First-principles data

According to DFT-LDA, the (100) surface of SrAg₂As₂ (P4/nmm) (t_film = 8.8 Å) has an electronic DOS in a window of about ±0.2 eV centered on the Fermi energy of 0.440 states/eV per atom. According to HSE06@PBE, a two-dimensional (2D) nanosheet of SnSSe (P2/m) (2 ML) has an ionization potential (IP) of 6.6 eV. In experiments on In0.5Ga0.5N (alloy, wurtzite, P63mc), the band gap is 1.75 eV (film, 295 K, optical absorption). According to HSE06@PBE, ordered In₀.₅Ga₀.₅N (Pmc2₁) has a calculated direct band gap of 1.555 eV. At the HSE06@PBE level, the (110) surface of chalcopyrite MgSnAs₂ (I4̄2d) (t_film = 8.7 Å) shows an ionization potential (IP) of 5.5 eV. At the r2SCAN meta-GGA level, the (110) surface of Nb₅CN₄ (I4/m) (t_film = 14.8 Å) (remark: doubtful: it includes the strain energy of another functional's geometry) shows a surface formation energy of 1.7 J m-2. According to DFT (PBE), the (010) surface of ordered In₀.₆Ga₀.₄As (Cm) (t_film = 6.4 Å) has an ionization potential (IP) of 4.9 eV. At the PET-OMat-S+D3(BJ) (machine-learned potential) level, the (11-20) surface of In2AsSb (P3m1) (8.9 Å film) shows a surface formation energy of 0.5 J m-2. According to DFT (PBE), a neutral indium antisite on the arsenic site (In_As) in Pd₅InAs (P4/mmm) (28-atom cell, chemical potentials of the pure elements) has a defect formation enthalpy ΔH_f of 1.0 eV.